crystal	symmetry	functional	remark	cell volume per atom [Å³/atom]	lab value
orthorhombic Zr2TiSnO8	Pmma	MACE-MPA-0 (machine-learned potential)	-	12.5	-
triclinic ordered Cs0.5Rb0.5Hg	P-1	PBEsol	-	43.5	-
monoclinic LiScTiRuO6	P21	PBEsol	-	10.0	-
tetragonal Sr2Ag3GaSn4	P-4m2	PET-OMat-S (machine-learned potential)	-	26.2	-
rhombohedral MgPb3S2Se2	R-3m	PBEsol	-	24.9	-
monoclinic In6PSb5	C2	SevenNet-0+D3(BJ) (machine-learned potential)	-	33.3	-
hexagonal Hf3Pb	P63/mmc	SevenNet-0 (machine-learned potential)	-	22.5	-
cubic SrPbAl2O6	Fm-3m	r2SCAN	-	10.8	-
tetragonal ScBi2O4I	P4/mmm	MACE-MPA-0 (machine-learned potential)	-	17.8	-
tetragonal Bi2O2Se	I4/mmm	HSE06	-	18.4	volume 18.49 Å³/atom (diffraction)
Y5PtTe4	I4/mmm	r2SCAN	-	28.4	-
monoclinic ordered Na1.5Li0.5MnBr2Cl2	Pm	r2SCAN	-	25.3	-
cubic ordered Mg0.5Zn0.5Pt3	Fm-3m	HSE06	-	14.9	-
cubic ordered Cr3Sn0.25Si0.75	Fm-3	r2SCAN+rVV10	-	11.7	-
PuPt2Si2	P4/nmm	PBEsol	not the ground state	17.1	-
orthorhombic ordered SrBa1.5Ca0.5NSb	Fmmm	r2SCAN+D3(BJ)-ATM	-	29.5	-
VInGa3	R-3m	r2SCAN	-	20.5	-
monoclinic Mg3La4Co2	P2/m	r2SCAN	-	27.1	-
monoclinic ordered ZnSe0.5Te0.5	Cm	Stillinger-Weber (force field)	-	25.6	-
monoclinic ordered In1.5Al0.5NAs	Pm	PET-OMat-S (machine-learned potential)	-	23.0	-
orthorhombic Ag2ZnSiTe4	Fmm2	PBEsol	-	29.1	-
trigonal InGa4AlN3As3	P3	PET-OMAD-S (machine-learned potential)	-	17.1	-
monoclinic Sn7Si5	Cm	r2SCAN	-	30.8	-
hexagonal Ca3As2P	P-62m	PBEsol	-	24.8	-